Q: What does DFT (PBEsol) give for the Hf2CuGa(110) surface [Fm-3m] (6.9 Å thick film)?
A: The near-Fermi-level density of states (DOS, window half-width ≈ 0.2 eV) is 1.032 states/eV per atom.

Task: estimate the DSH result for the In_Cd defect in MgCdI4 [R-3m] (1 in every 4 substituted) (remark: doubtful).
Answer: calculated largest Eg near the Fermi energy 1.587 eV

Task: estimate the PET-OMat-S (machine-learned potential) result for the Fe4Ir(110) surface [I4/m] (4.6 Å thick film).
Answer: specific surface energy 2.54 J/m2

Q: What does rVV10 give for GeSe [C2/m]?
A: The bulk elastic modulus is 32 GPa.
Experimentally, GeSe (Pnma) has a bulk modulus of 37.9 GPa.

Task: estimate the r2SCAN meta-GGA result for MgPd3Au12 [P4/mmm].
Answer: near-Fermi-level density of states (DOS, window half-width ≈ 0.4 eV) 0.302 states/eV per atom

Q: What does r2SCAN+SOC give for the Sr_La (q = 0) defect in SrLaTi2O6 [Pmn2_1] (40-atom supercell, referenced to the pure elements) (remark: doubtful: it includes the strain energy of another functional's geometry)?
A: The ΔEf is 0.25 eV.

Q: What does HSE06 hybrid DFT give for Cs2PbBr4 [C2/m]?
A: The calculated E_gap is 3.70 eV.

Task: estimate the DFT (PBEsol) result for YAlCO [P6_3mc].
Answer: mean atomic volume 13.2 Å³ per atom